DFT results

CoFe in No. 166 by WC → D(E) averaged from about 0.4 eV below to about 0.4 eV above E_F 1.214 states/eV per atom, spin polarization ratio near the Fermi energy -32.81 %, largest local spin magnetic moment μ_spin 2.403 μ_B; vs expt.: Fe0.5Co0.5 (alloy): ordered moment = 2.9 μB (for Fe, neutron diffraction)
HfMo₂N₃ in No. 164 by SevenNet-l3i5 (machine-learned potential) → E_form -0.7 eV per atom
ordered Ge₁.₅Si₁.₅N₄ in No. 174 by r2SCAN → calculated bandgap 3.5 eV
dolomite-type B₂BaO₆Ti, +3% [0001] uniaxial strain by PBEsol (remark: without LO-TO splitting) → top zone-centre optical mode 1214 cm⁻¹
half-Heusler CoSbZr by HSE03 → calculated smallest direct gap 2.301 eV
ordered Cd₀.₅Zn₀.₅O in No. 31 by r2SCAN (remark: doubtful: it includes the strain energy of another functional's geometry) → E_form -1.4 eV per atom
BiFeO₃ (bismuth ferrite) in No. 160, at 2.5 gigapascals by r2SCAN → D(E) averaged from about 0.2 eV below to about 0.2 eV above E_F 0.375 states/eV per atom, spin polarization ratio near the Fermi energy -45.88 %
Cs₂S₃ (dicesium trisulfide) in No. 36 by PBE → calculated bandgap 1.4 eV
cubic Laves phase LaAl2 in Fd-3m, at 3 GPa by PBEsol → cell length a 7.958 angstrom, ρ 5.084 g/cm3, mean NN distance 2.975 angstrom, shortest La–neighbor distance in the first coordination shell 3.299 angstrom, longest La–X distance (X = first-shell neighbor) 3.446 angstrom, relative volume variation -3.821 %; vs expt.: LaAl2 (Fd-3m) at ambient pressure: a = 8.148 Å (X-ray diffraction), density = 4.74 g/cm³ (X-ray density)
C₄Ge₂Sn₃Ta₃ in No. 156 by PBEsol (remark: doubtful: it includes the strain energy of another functional's geometry) → E_form 0.5 eV per atom
BaBi₂Mn₂ in No. 139 by PBE → largest local spin magnetic moment μ_spin 3.735 μ_B; vs expt.: ordered moment = 3.83 μB (for Mn, at 4 K, by neutron diffraction, on a single crystal)
AlAsInP in No. 160, biaxial ε_∥ = +0.8%, (11-20) plane by PET-OMat-S (machine-learned potential) → E(ε) − E(0) 1.343 meV atom⁻¹, average in-plane stress (tensile positive) 1.050 GPa